| formula | space group | system | theory | remark | result | measured |
|---|---|---|---|---|---|---|
| CuCo2Sn2 | Pmma | - | DFT (LDA) | doubtful: it includes the strain energy of another functional's geometry | formation energy -0.07 eV/atom | - |
| Cd3SnS3Se | P4/mmm | - | PET-MAD-S 1.6 (machine-learned potential) | - | formation energy -0.63 eV/atom | - |
| ScPdGa | P-6m2 | - | WC | doubtful: it includes the strain energy of another functional's geometry | formation energy -0.83 eV/atom | - |
| AuSnSb | P213 | +1% biaxial strain in the (001) plane | DFT-PBEsol | - | cell volume per atom 24.6 Å^3/atom | - |
| Co2Pd | P-3m1 | - | DFT-PBEsol | - | net magnetic moment μ 1.23 μB per atom | - |
| gadolinium dicarbide (GdC2) | C2/m | - | PET-OMat-S (machine-learned potential) | without LO-TO splitting | highest-frequency Γ mode without LO–TO splitting 1680 cm⁻¹ | - |
| germanium disulphide (GeS2) | P6_3/mmc | - | r2SCAN+D3(BJ) | - | formation energy 0.04 eV/atom | GeS2 (phase not stated): formation enthalpy = -125.4 kJ/mol (298 K) |
| H2CdF4 | C2/m | - | r2SCAN+D3(BJ) | doubtful | formation energy -2.01 eV/atom | - |
| InGa3Tl4Se8 | P3m1 | (0001) plane strained biaxially by +1%, remaining dimensions unchanged | HSE06+D3(BJ) | - | calculated energy gap 0.37 eV | - |
| Tl3ErV2O8 | P-3m1 | - | r2SCAN+SOC | doubtful | harmonic average of the effective mass of holes over crystal directions 1.161 m₀ | - |
| Ga2Sn4BiAs | Aem2 | - | OFR2 | - | calculated energy gap 0.00 eV | - |
| SrNiPdSi | P6_3mc | - | PET-OMat-S (machine-learned potential) | without LO-TO splitting | highest-frequency Γ mode without LO–TO splitting 312 cm⁻¹ | - |
| Sc3PtMn2 | P4/mmm | - | MACE-MPA-0 (machine-learned potential) | - | cell volume per atom 17.6 Å^3/atom | - |
| Ti4N5 | I4/m | +1.8% shear strain between [110] and [001] | DFT-PBEsol | - | average DOS within approximately ±0.2 eV of the Fermi level 0.222 states/eV per atom; energy relative to the unstrained structure 1.684 meV atom⁻¹; shear component of the stress tensor 2.943 GPa | - |
| zincblende aluminum monophosphide | F-43m | - | SCAN | - | harmonic average of the effective mass of holes over crystal directions 0.363 m₀ | - |
| BaInO3 | Pm-3m | - | RPA@r2SCAN | - | formation energy -1.97 eV/atom | - |
| NbSnPt2S8 | C2/m | - | SevenNet-0 (machine-learned potential) | doubtful: it includes the strain energy of another functional's geometry | formation energy -0.49 eV/atom | - |
| CCl3F | Pnma | at 6 GPa | DFT (LDA) | - | harmonic average of the effective mass of holes over crystal directions 2.802 m₀ | - |
| ScPt3Ge | P4mm | - | r2SCAN+rVV10 | - | cell volume per atom 18.0 Å^3/atom | - |
| Na2IrBr6 | Fm-3m | - | DFT-HSE06 | - | calculated energy gap 0.00 eV | - |
| Hf3V | Cmcm | - | DFT-PBEsol | - | average DOS within approximately ±0.2 eV of the Fermi level 1.205 states/eV per atom | - |
| Si2H4O2SSe | Pc | - | mBEEF | doubtful: it includes the strain energy of another functional's geometry | formation energy -0.51 eV/atom | - |
| HfPdCo | I4mm | - | PET-OMat-S (machine-learned potential) | without LO-TO splitting | highest-frequency Γ mode without LO–TO splitting 187 cm⁻¹ | - |
| Li5HCl4 | I4/mmm | - | DFT-r2SCAN | - | formation energy -1.72 eV/atom | - |
| Ge2Sn3ZnO6 | P4mm | 2 GPa | DD-PBE0 | - | calculated energy gap 1.10 eV | - |
| Gd2Rh3Al | R-3m | - | DFT-HSE06 | - | polycrystalline shear wave velocity 2.201 km s⁻¹; Debye temperature from elastic wave velocities 280.8 K | - |
| BaCaAg2As2 | P-3m1 | [11-20] axis strained uniaxially by +1.5% | BEEF-vdW | doubtful: the gap is so narrow that the bands may be crossed or inverted | calculated lowest direct bandgap 0.058 eV | - |
| Hf2VIn | P4/mmm | +1% (001) biaxial strain | r2SCAN+rVV10 | - | cell volume per atom 19.6 Å^3/atom | - |
| Hg2SeTe | I2_12_12_1 | - | DFT-r2SCAN | - | cell volume per atom 32.5 Å^3/atom | - |
| B2 TiAu | Pm-3m | at 2.5 GPa | DFT-r2SCAN | - | cell volume per atom 17.0 Å^3/atom | TiAu (Pm-3m) at ambient pressure: volume = 17.23 Å³/atom (diffraction) |
| Ti8Al4CN3 | P-3m1 | [1-100] axis strained uniaxially by -1% | DFT-r2SCAN | - | average lateral strain 0.197 % | - |
| NiCuF6 | R-3 | - | DFT-r2SCAN | doubtful | net magnetic moment μ 0.12 μB per atom | - |